Simulation summary

formula	symmetry	system	experiment	functional	remark	result
MoO6V2	P4_2/mnm	-	-	HSE06	-	density of electronic states g(E) within roughly 0.4 eV on either side of the Fermi level 0.442 states/eV per atom
orthorhombic calcium difluoride	-	Gd on the Ca site, 1/8 substitution	-	TM	doubtful: it includes the strain energy of another functional's geometry	substitution energy 2.0 eV
NaO3 (sodium ozonide)	Imm2	(100) surface, film thickness 9.3 Å	-	PBEsol	doubtful: the cells may differ in a second way, such as a distortion that only some of them made, so their differences needn't come from the stated change	surface energy per unit area 0.2 J m⁻²
Au2Ga5	-	(001) surface slab, ca. 10 Å thick, in the ordered crystal's own setting, outermost Au sites occupied by Ag	-	r2SCAN	-	density of electronic states g(E) within roughly 0.2 eV on either side of the Fermi level 0.317 states/eV per atom
wurtzite zinc telluride	-	Mg on the Zn site, 1/18 substitution	-	PBEsol	-	substitution energy -0.7 eV
Au2Ba3P4Zn2	P-3m1	Cu on the Zn site, 1/8 substitution	-	r2SCAN	-	substitution energy 0.5 eV
BSeS	P-1	-	-	r2SCAN+D3(BJ)	-	V/N 23 Å^3/atom
La3Ni	Pnma	(100) surface, film thickness 10.5 Å	-	OFR2	doubtful: it includes the strain energy of another functional's geometry	surface energy per unit area 0.9 J m⁻²
K3WS4	I-43m	-	-	PBEsol	-	V/N 28 Å^3/atom
Ba3In8La2Sr3	I4/mmm	-	-	r2SCAN+SOC	doubtful: it includes the strain energy of another functional's geometry	ΔE_mix vs. P4/mmm Sr3LaIn4 and P4/mmm Ba3LaIn4 3.792 meV/atom
Fe3PdPt2	P4/mmm	-	-	PBEsol	-	c13 164.0 GPa; c33 325.8 GPa; c44 126.8 GPa; maximum site-projected spin moment 2.925 Bohr magnetons; ν (Hill average) 0.294; isotropic aggregate VP 5.117 km/s
GdBiO3	Cm	neutral O vacancy (site 4 of 4), 30-atom cell	undoped GdBiO3 (fluorite-type cubic, Fm-3m): band gap 2.25 eV (powder, UV-Vis diffuse reflectance)	DD-RSH-CAM	-	computed maximum gap around the Fermi energy 2.334 eV; computed energy gap between occupied and unoccupied states 2.226 eV; total spin magnetic moment of the cell 42 Bohr magnetons; maximum site-projected spin moment 6.982 Bohr magnetons
CsSSe2V	P-1	(010) surface, film thickness 6.6 Å	-	PET-OMat-S (machine-learned potential)	-	surface energy per unit area 0.1 J m⁻²
sudovikovite (platinum(IV) selenide)	-	Ru on the Pt site, 1/9 substitution	-	HSE06	-	density of electronic states g(E) within roughly 0.4 eV on either side of the Fermi level 0.202 states/eV per atom
AuCuPt2	R-3m	(11-20) surface, film thickness 12.4 Å	-	PBEsol	doubtful	density of electronic states g(E) within roughly 0.2 eV on either side of the Fermi level 0.748 states/eV per atom
GaAl2BN4	I-4	-	-	PBEsol+D3	-	average electron effective mass 0.45 mₑ